Calculated properties

[PBEsol] gamma-TiCu (space group P4/nmm, No. 129): cell volume per atom = 13.8 Å³/atom; vs experiment: volume = 14.22 Å³/atom (diffraction)
[r2SCAN+rVV10] L12 Pt3Zn (space group Pm-3m, No. 221), (111) slab, film thickness 6.7 Å (remark: doubtful: it includes the strain energy of another functional's geometry): surface energy γ = 1.90 J/m^2
[PBE] Mn3Sn (space group P63/mmc, No. 194), (0001) slab, film thickness 4.2 Å: work function Φ = 4.40 eV
[r2SCAN+rVV10] rutile VO2 (space group P42/mnm), (100) surface, 11.4 Å film (remark: doubtful): D(E) averaged from about 0.2 eV below to about 0.2 eV above E_F = 0.629 states/eV per atom
[PET-OMat-S (machine-learned potential)] Ag2NiSn (space group P4/nmm): cell volume per atom = 17.1 Å³/atom
[PBE] CdNiSe2 (space group R3m, No. 160), (11-20) slab, film thickness 4.1 Å: surface energy γ = 0.25 J/m^2
[r²SCAN] Ga2AlSb3 (space group Imm2, No. 44), (100) slab, film thickness 6.5 Å: nearest-neighbor distance averaged over all atoms = 2.654 Å, film thickness t from the outermost nuclear positions = 4.873 Å, closest atom–atom distance = 2.639 Å
[PBE] WMo3N4 (space group P-3m1, No. 164), Sb on the W site (Sb_W), substituted fraction x = 1/4: lattice parameter a = 2.873 Å, unit-cell parameter c = 11.65 Å, average bond length at the dopant site (6 nearest neighbors) = 2.410 Å, change in average atomic volume = 2.577 %
[HSEsol] TiAsCl, neutral Cl monovacancy (V_Cl) in a sheet, 36-atom host supercell (remark: doubtful): ionization energy = 4.41 eV
[PBEsol] SnSi3 (space group Fmm2, No. 42), Ga on the Sn site (Ga_Sn), 25% Ga doping (remark: doubtful): lattice constant b = 9.545 Å, unit-cell parameter c = 10.07 Å, change in average atomic volume = -2.832 %
[SevenNet-0 (machine-learned potential)] RuCoSi2 (space group P21, No. 4): enthalpy of formation = -0.63 eV/atom
[r²SCAN] ScAlN2 (space group P4/mmm, No. 123), (110) slab, film thickness 10.7 Å: ionization energy = 3.75 eV
[SCAN] InGa2SbBi2 (space group P3m1, No. 156), Pb on the Ga site (Pb_Ga) (next to 4 Bi), substituted fraction x = 1/8: D(E) averaged from about 0.4 eV below to about 0.4 eV above E_F = 0.157 states/eV per atom
[GFN1-xTB (tight binding)] SnSi (space group F-43m): bulk modulus B_0 = 64 GPa
[PBE] Fe3Pd (space group Cmmm, No. 65), (010) slab, film thickness 6.3 Å: surface energy γ = 1.78 J/m^2
[PBE] InGaSc6N8 (space group Fmm2, No. 42): directionally averaged hole effective mass (harmonic mean) = 0.397 m0, mixing enthalpy with respect to Pmm2 GaSc3N4 and Pmm2 InSc3N4 = -2.551 meV/atom
[PBE] germanium carbide (GeC), neutral C-on-Ge antisite (C_Ge) in a sheet, 32-atom host supercell: thickness excluding van der Waals radii = 0.000 Å, mean outward displacement of first-shell atoms from the defect site = -0.367 Å, maximum displacement of a host atom from its unrelaxed position = 0.367 Å
[PBEsol] Cu2CdSnO4 (space group C2/m, No. 12): Hill shear modulus = 32.48 GPa, Young's modulus (Voigt–Reuss–Hill average) = 89.38 GPa, Poisson's ratio (Voigt–Reuss–Hill average) = 0.376
[LDA] Li3TlTe3 (space group Pm-3m, No. 221), neutral Te monovacancy (V_Te), 28-atom host supercell (remark: doubtful): D(E) averaged from about 0.4 eV below to about 0.4 eV above E_F = 0.214 states/eV per atom
[PBE+D3(BJ)] GaAlSb2 (space group R3m, No. 160), (11-20) slab, film thickness 8.8 Å: surface energy γ = 0.70 J/m^2
[RPBE] BaSrTiHfO6 (space group I-4) (remark: doubtful: it includes the strain energy of another functional's geometry): enthalpy of formation = -3.03 eV/atom
[SCAN] B1 yttrium(III) nitride, (110) slab, film thickness 6.9 Å (remark: doubtful: it includes the strain energy of another functional's geometry): surface energy γ = 2.23 J/m^2
[PBE] SrAgSeF (space group P4/nmm, No. 129), (100) slab, film thickness 6.3 Å: nearest-neighbor distance averaged over all atoms = 2.525 Å, film thickness t from the outermost nuclear positions = 4.629 Å, closest atom–atom distance = 2.359 Å
[MACE-MPA-0+D3(BJ) (machine-learned potential)] Ga2AlAs3 (space group P3m1), neutral Ga vacancy (site 1 of 2), 24-atom cell, from the pure elements: E_form = 2.77 eV
[r2SCAN+D3(BJ)] SnPt2S6 (space group P-31m, No. 162), two-dimensional (2D) nanosheet, number of layers: 2: nearest-neighbor distance averaged over all atoms = 2.408 Å, thickness excluding van der Waals radii = 8.361 Å, average spacing between adjacent layers = 5.727 Å
[PBEsol] InGa3Al2P2As4 (space group P1, No. 1): m_e* = 0.08 m0
[LDA] aluminium nitride (AlN) (remark: doubtful: it includes the strain energy of another functional's geometry): enthalpy of formation = -1.73 eV/atom; vs experiment: formation enthalpy = -318.6 kJ/mol (hexagonal)
[LDA] Cs2Pb2Cl3I2Br (space group Pmmm): cell volume per atom = 38.7 Å³/atom
[PBE+D2] NiSO (space group R3m, No. 160) (remark: doubtful: it includes the strain energy of another functional's geometry): enthalpy of formation = -0.34 eV/atom
[PET-OMAD-S (machine-learned potential)] Sc2InGaAl2N6 (space group C2): bulk modulus B_0 = 213 GPa
[LDA] C54 TiSi2 (space group Fddd), (010) surface, 6.1 Å film: D(E) averaged from about 0.2 eV below to about 0.2 eV above E_F = 0.629 states/eV per atom
[PBE] YNbO4 (space group P2/c): lattice parameter a = 5.134 Å, lattice constant b = 5.485 Å, unit-cell parameter c = 5.341 Å, crystal density = 5.456 g/cc, nearest-neighbor distance averaged over all atoms = 1.978 Å, conventional-cell β = 95.88 deg; vs experiment: YNbO4 (β-fergusonite, C2/c): density = 5.57 g/cm³ (calculated from cell)